Computed values

1. Sr3STe2 (space group P-3m1): GGA-PBEsol B0 40 GPa
2. BaMgTe2 (space group Cmcm): PBEsol+D3 computed Eg^dir 1.363 eV
3. MnAu2 (space group Immm): HSE magnetic moment 1.5 μ_B/atom; vs experiment: MnAu2 (tetragonal, I4/mmm): saturation moment per atom = 1.16 μB (in a saturating field, field-induced ferromagnetic state, extrapolated to infinite field and 0 K, magnetization)
4. hexagonal TiNiCuAl (space group P63mc, #186): EAM (force field) lowest zone-centre optic mode frequency (negative when imaginary) 74.27 cm^-1
5. BaS3 (space group P-421m), +1.5% biaxial strain in the (001) plane: GGA-PBEsol computed band gap 1.3 eV; vs experiment: BaS3 (P-421m): band gap = 2.51 eV (nanostructure, diffuse reflectance)
6. BaLuPd2P2 (space group C2/m): HSE cell volume per atom 21 Å³/atom
7. orthorhombic NaHSe (space group Amm2, #38): LDA+SOC (remark: doubtful: it includes the strain energy of another functional's geometry) heat of formation -0.6 eV per atom; vs experiment: NaHSe (phase not stated): formation enthalpy = -27.8 kcal/mol (298 K)
8. LuAsO4 (space group I41/a), on the lattice of LuVO4: r²SCAN static k value 12
9. tetragonal NiZnSi (space group P42/mmc, #131): GGA-PBEsol heat of formation -0.2 eV per atom
10. Ca2AlNO2 (space group Cmc21): r²SCAN static k value 8
11. orthorhombic Ag3Sb (space group Pmmn, #59), +2.25% (010) biaxial strain, out-of-plane dimension fixed: HISS+SOC computed band gap 0.0 eV; vs experiment: unstrained Ag3Sb (phase not stated): band gap = 0 eV (metallic, no gap)
12. rhombohedral CoIrSi4 (space group R-3m, #166): HSE computed band gap 0.0 eV